[DFT-r2SCAN] ZrNi2Sb (P6_3/mmc): lattice constant a = 4.196 Å, unit-cell parameter c = 8.292 Å
[DFT-PBEsol] Sc6SeS5 (C2/m): θ_D from elastic constants = 473.1 K
[DFT-HSE06] Fe3RuCo2Ni2 (Fmm2): net spin moment = 1.9 μB per atom
[r2SCAN+D3(BJ)] Ga3S4 (C2/m): cell volume per atom = 18 Å³/atom
[MGGAC] ErNi2Ge2 (I4/mmm): D(E) averaged from about 0.2 eV below to about 0.2 eV above E_F = 1.578 states/eV per atom, degree of spin polarisation around E_F = -59.26 %, maximum atom-resolved spin moment = 2.691 Bohr magnetons
[DFT-r2SCAN] Sr5AgZn4 (P4/mmm): D(E) averaged from about 0.2 eV below to about 0.2 eV above E_F = 0.693 states/eV per atom
[r2SCAN+SOC] Mg5In (10-10) surface (R32), 9.5-Å-thick slab: D(E) averaged from about 0.2 eV below to about 0.2 eV above E_F = 0.433 states/eV per atom
[DFT-r2SCAN] NaCdAs (Pnma), Sn_As defect, with 12.5% tin (remark: doubtful: the k-mesh, or the interpolation on it, may be too coarse): lattice constant a = 7.639 Å, b-axis lattice constant = 4.441 Å, unit-cell parameter c = 8.190 Å
[TASK] TiNiAg (110) surface (I4mm), 13.4-Å-thick slab: D(E) averaged from about 0.2 eV below to about 0.2 eV above E_F = 0.503 states/eV per atom
[AM05] KNa2YCl6 (R3), neutral Na vacancy (site 1 of 2), 30-atom cell: total magnetic moment per cell = 0.994 Bohr magnetons, maximum atom-resolved spin moment = 0.225 Bohr magnetons
[OFR2] TiMoCoAl (F-43m), W_Mo defect, 1 out of 8: D(E) averaged from about 0.4 eV below to about 0.4 eV above E_F = 0.867 states/eV per atom, degree of spin polarisation around E_F = -6.95 %, total magnetic moment per cell = 26.63 Bohr magnetons, maximum atom-resolved spin moment = 1.571 Bohr magnetons
[DFT-r2SCAN] Sc4Ag2CuAl (R-3m), neutral Ag-on-Sc antisite (8-fold site), 32-atom cell, from the pure elements: formation energy E_f = 1.0 eV
[DFT-PBEsol] Ba2Mg2Sb3 (P-1), neutral H_i defect, periodic cell with 28 atoms (remark: doubtful): total magnetic moment per cell = 0.330 Bohr magnetons, maximum atom-resolved spin moment = 0.030 Bohr magnetons
[DFT-PBEsol] Y2CoAl4Ge2, film, in (001) orientation,, around 10 Å in thickness, indices relative to the ordered structure's axes: work function = 2.8 eV
[DFT-HSE06] LaSbP2 (Cm), Sr_La defect, 1 out of 9 (remark: doubtful: it includes the strain energy of another functional's geometry): substitution energy E_sub = 1.7 eV
[DFT-HSE06] HgZn2S2Se (R3m), (11-20) surface, 9.8 Å film: mean distance to the closest neighbouring atom = 2.375 Å, separation of the film's two opposite outermost atomic planes = 9.003 Å, minimum distance between any two atoms = 2.259 Å
[DFT-PBEsol] Ti4C3Ge (P6_3/mmc), In_Ge defect, with 25% indium: D(E) averaged from about 0.4 eV below to about 0.4 eV above E_F = 0.280 states/eV per atom
[DFT-r2SCAN] Cs2RbScAt6 (Fm-3m): lattice constant a = 12.98 Å
[DFT-HSE06] CaMgSn6 (P4/mmm), neutral Ca vacancy, 32-atom cell: D(E) averaged from about 0.4 eV below to about 0.4 eV above E_F = 0.400 states/eV per atom
[DFT-r2SCAN] Cr2Se3 (P-31c): D(E) averaged from about 0.4 eV below to about 0.4 eV above E_F = 0.153 states/eV per atom, degree of spin polarisation around E_F = 86.44 %, maximum atom-resolved spin moment = 3.153 Bohr magnetons [expt.: Cr2Se3 (R-3): ordered moment 2.6 μB (for Cr, 6.5 K, quoted from the magnetic structure study of Adachi et al.)]
[PET-OMAD-S (machine-learned potential)] SrNbIr2Al (I-4m2), W_Nb defect, 1 out of 5: substitution energy E_sub = 1.0 eV
[GFN1-xTB (tight binding)] ZrWMo2S8 (P3m1) (remark: doubtful: it relaxed to a cell whose proportions differ from the given one's by over 8%): D(E) averaged from about 0.4 eV below to about 0.4 eV above E_F = 0.196 states/eV per atom
[r2SCAN+SOC] LaIrPdGa2 (100) surface (P4/nmm), 6.4-Å-thick slab (remark: doubtful): D(E) averaged from about 0.2 eV below to about 0.2 eV above E_F = 0.532 states/eV per atom
[DFT-r2SCAN] AuAg3In (11-20) surface (R3m), 8.9-Å-thick slab: mean distance to the closest neighbouring atom = 2.817 Å, separation of the film's two opposite outermost atomic planes = 8.260 Å, minimum distance between any two atoms = 2.762 Å